Computed values

With DFT (PBEsol), we obtain for Pr2O3 (P-3m1) a mass per unit volume of 7.553 g/cc, an average distance from each atom to its closest neighbor of 2.342 Å, a cell parameter a of 3.780 Å, a c of 5.858 Å and an average nearest-neighbor distance at the 7-coordinate Pr site of 2.430 Å. Experiment gives Pr2O3 (P-3m1) a density of 7.07 g/cm³ (hexagonal, printed as relative density) and a = 3.85, c = 6 Å (powder X-ray diffraction).

Calculations on hcp Cu with DFT (PBE) yield a mass per unit volume of 8.722 g/cc, an average distance from each atom to its closest neighbor of 2.576 Å, a cell parameter a of 2.577 Å, a c of 4.206 Å and a minimum pair distance r_min around Cu sites of 2.576 Å. As measured, Cu (fc cubic, Fm-3m) has a density of 8.96 g/cm³ (293 K).

Calculations on the Pt-In-Sn compound PtInSn (F-43m, no. 216) (under uniaxial strain of +1.2% in the [001] direction) with DFT (PBEsol) yield a mass per unit volume of 10.80 g/cc, an average distance from each atom to its closest neighbor of 2.776 Å, a shortest In–X distance (X in the first shell) of 2.776 Å, a distance from In to its farthest first-shell neighbor of 2.776 Å and an average transverse strain of -0.415 %.

With DFT (PBEsol), we obtain for Na2H3 (R-3c) a mass per unit volume of 1.228 g/cc, an average distance from each atom to its closest neighbor of 2.219 Å, a cell parameter a of 6.070 Å, a c of 12.46 Å and an average nearest-neighbor distance at the 4-coordinate H site of 2.283 Å.

With DFT (PBEsol), we obtain for Nb3W2Si3 (niobium tungsten silicide) (P63/mcm, no. 193) a mass per unit volume of 9.941 g/cc, an average distance from each atom to its closest neighbor of 2.572 Å, a cell parameter a of 7.409 Å, a c of 5.134 Å and an average nearest-neighbor distance at the 15-coordinate Nb site of 2.986 Å.

Calculations on MoPtS4 (molybdenum platinum sulfide) (P2/m, no. 10) with rev-vdW-DF2 yield a mass per unit volume of 6.251 g/cc, an average distance from each atom to its closest neighbor of 2.415 Å, a cell parameter a of 5.245 Å, a b lattice parameter of 3.405 Å, a c of 6.237 Å and a lattice parameter β (conventional cell) of 91.14 degrees.

With r²SCAN+rVV10, we obtain for GeInGa3Te7 (P3m1) a mass per unit volume of 6.373 g/cc, an average distance from each atom to its closest neighbor of 2.808 Å, a cell parameter a of 4.072 Å, a c of 23.40 Å and an average nearest-neighbor distance at the 6-coordinate In site of 2.963 Å.

Calculations on the Ir-Co compound IrCo6 (Cmcm, no. 63) with DFT (PBEsol) yield a mass per unit volume of 11.04 g/cc, an average distance from each atom to its closest neighbor of 2.328 Å, a cell parameter a of 7.142 Å, a b lattice parameter of 5.746 Å, a c of 8.004 Å and an average nearest-neighbor distance at the 10-coordinate Ir site of 2.442 Å.

With DFT (PBE), we obtain for the Sn-Au-In compound Sn2AuIn (Fm-3m, no. 225) a mass per unit volume of 9.161 g/cc, an average distance from each atom to its closest neighbor of 3.186 Å, a cell parameter a of 7.357 Å and an average nearest-neighbor distance at the 8-coordinate Sn site of 3.186 Å.

Calculations on Sn2SbS2Cl3 (Cmc21, no. 36) with rev-vdW-DF2 yield a mass per unit volume of 3.916 g/cc, an average distance from each atom to its closest neighbor of 2.644 Å, a cell parameter a of 4.029 Å, a b lattice parameter of 13.84 Å, a c of 16.11 Å and an average nearest-neighbor distance at the 2-coordinate Cl site of 2.759 Å.

Calculations on the La-Ga compound LaGa2 (P6/mmm, no. 191) with DFT (PBEsol) yield a mass per unit volume of 6.684 g/cc, an average distance from each atom to its closest neighbor of 2.743 Å, a cell parameter a of 4.272 Å, a c of 4.376 Å and an average nearest-neighbor distance at the 12-coordinate La site of 3.297 Å. Experiment gives it a = 4.33, c = 4.4 Å (C32).

With DFT (PBEsol), we obtain for WSe3 (tungsten selenide) (P6/mmm, no. 191) a mass per unit volume of 5.505 g/cc, an average distance from each atom to its closest neighbor of 2.449 Å, a cell parameter a of 9.492 Å, a c of 4.880 Å and an average nearest-neighbor distance at the 2-coordinate Se site of 2.452 Å.